[r2SCAN+rVV10] herzenbergite (SnS): volume per atom = 24.6 Å^3/atom [expt.: volume 24.54 Å³/atom (diffraction)]
[r2SCAN+SOC] Mg2AuAg [P4/mmm], Cd substituting for Mg, 1 in 16: substitution energy E_sub = 0.51 eV
[HISS] intermetallic V3Cu2 [I4/mmm]: average DOS within approximately ±0.4 eV of the Fermi level = 0.479 states/eV per atom
[r²SCAN] SnSi7GeC [Cm]: calculated density = 3.448 g/cm³, mean NN distance = 2.220 Å, a = 19.85 Å, lattice parameter b = 3.749 Å, c = 5.369 Å, lattice angle β of the conventional cell = 105.5 °